Calculated properties

## ZrSi2-type HfSi$_{2}$, (001) face, 5.5 Å film
DFT (r2SCAN) results
electronic density of states near the Fermi level (within about 0.2 eV): 0.414 states/eV per atom

## Pb$_{7}$S$_{5}$Te$_{2}$ (space group P$\bar{1}$), Li replacing Pb ($\mathrm{Li_{Pb}}$) (next to 5 S and 1 Te), 1 in 14
WC results
remark: doubtful: it includes the strain energy of another functional's geometry
ΔE$_{sub}$: -0.40 eV

## clinoenstatite-type MgGeO$_{3}$
DFT-PBEsol results
cell volume per atom: 10.9 Å3/atom
lab value: volume 10.88 Å³/atom (293 K, diffraction)

## Mo$_{3}$S$_{4}$Te$_{2}$, neutral S vacancy ($\mathrm{V_{S}}$) (site 3 of 4) in a sheet, 27-atom cell
DFT-PBEsol results
remark: doubtful
electron affinity (EA): 3.96 eV